First-principles data

Y2NiZn5 (space group Cmcm) / r²SCAN / volume 17.9 Å³ per atom
Zn₃Co₁₃ (space group Amm2, #38) / r²SCAN / volume 11.4 Å³ per atom
Ga₄AgPdSc₂ (space group Amm2, #38) / r²SCAN / volume 17.2 Å³ per atom
Mn₂CuO₅ (space group Cc, #9) / r2SCAN+U / volume 9.7 Å³ per atom
K2Pt(SeO3)2 (space group C2/m) / r2SCAN+rVV10 / volume 17.3 Å³ per atom
Ti5As2S (space group Pbam) / r²SCAN / volume 15.6 Å³ per atom
CuAu (space group Pm-3m) / r²SCAN / volume 14.5 Å³ per atom [expt.: CuAu (P4/mmm): volume = 14.39 Å³/atom (diffraction)]
CuCe₂KS₅ (space group I4/mcm, #140) / r²SCAN / volume 22.3 Å³ per atom
Pt₅CaSb₂ (space group Immm, #71) / r²SCAN / volume 19.6 Å³ per atom
Pd₃ScY₆ (space group Cmc2₁, #36) / r²SCAN / volume 26.8 Å³ per atom
InAu₆Ba₂Si (space group R3̄m, #166) / r²SCAN / volume 25.0 Å³ per atom
LaFeRuSi2 (space group I-4m2) / r²SCAN / volume 17.4 Å³ per atom
NiFe₈ (space group I4/mmm, #139) / r²SCAN / volume 11.6 Å³ per atom
L21 GaZrNi₂ / r²SCAN / volume 13.9 Å³ per atom [expt.: volume = 14.21 Å³/atom (diffraction)]
In₃Au₂RhGd₃ (space group P6̄2m, #189) / r²SCAN / volume 22.7 Å³ per atom
YMg7Ag5 (space group Imm2) / r²SCAN / volume 20.2 Å³ per atom
PdIrLi₂N (space group P4/mmm, #123) / r²SCAN / volume 12.0 Å³ per atom
BiPdTi₂ (space group P3̄m1, #164) / r2SCAN+rVV10 / volume 20.9 Å³ per atom
La₆SeCl₈ (space group R3̄, #148) / r2SCAN+rVV10 / volume 27.7 Å³ per atom
C15H15NO8 (space group P-1) / r2SCAN+rVV10 / volume 9.3 Å³ per atom
ZrY₈ (space group I4/mmm, #139) / r²SCAN / volume 32.1 Å³ per atom
Al₂PdCo (space group P4/mmm, #123) / r²SCAN / volume 12.9 Å³ per atom
BaAu4Ga (space group C2/m) / r²SCAN / volume 22.5 Å³ per atom
CsNaSnBr4 (space group P21/m) / r2SCAN+rVV10 / volume 35.5 Å³ per atom
C₃₆H₁₆N₄O₂ (space group P1̄, #2) / r2SCAN+rVV10 / volume 9.3 Å³ per atom
Ir₅Pu₂B₄ (space group Fmmm, #69) / r²SCAN / volume 14.0 Å³ per atom
GaInBa (space group P4/nmm, #129) / r²SCAN / volume 30.8 Å³ per atom
Rh₃AgCa₂O₈ (space group R3m, #160) / r²SCAN / volume 12.9 Å³ per atom
AlGaYb (space group P6₃/mmc, #194) / r²SCAN / volume 20.4 Å³ per atom
AgCa₄O₅ (space group I4/m, #87) / r²SCAN / volume 13.5 Å³ per atom
PdSe₈Cl₂ (space group Pbca, #61) / r2SCAN+rVV10 / volume 26.9 Å³ per atom
Nb₃BP (space group Cmcm, #63) / r²SCAN / volume 14.6 Å³ per atom